Q: What does PBEsol+DMFT give for stannite SnFeCu$_{2}$S$_{4}$(100) surface (8.1 Å thick layer) (remark: not the ground state)?
A: The computed band gap is 0.00 eV.
Experiment gives bulk SnFeCu2S4 (tetragonal stannite, I-42m) a band gap of 1.32 eV (powder, UV-Vis-NIR absorption).

Task: estimate the HLE17 result for a neutral F vacancy in orthorhombic AsOF (space group Pna2$_{1}$, No. 33) (supercell of 24 atoms) (remark: doubtful).
Answer: computed widest gap near the Fermi level 2.217 eV

Q: What does DFT-PBEsol give for monoclinic Zn$_{2}$Pt$_{2}$Ti (space group C2/m, No. 12) (remark: without LO-TO splitting)?
A: The highest zone-center phonon is 252 cm⁻¹.

Task: estimate the DFT (LDA) result for a neutral Te vacancy (next to 2 Sn and 1 Zr) in orthorhombic SnZrTe$_{4}$ (space group Imma, No. 74) (supercell of 24 atoms).
Answer: density of states within about 0.4 eV of the Fermi level 0.459 states/eV per atom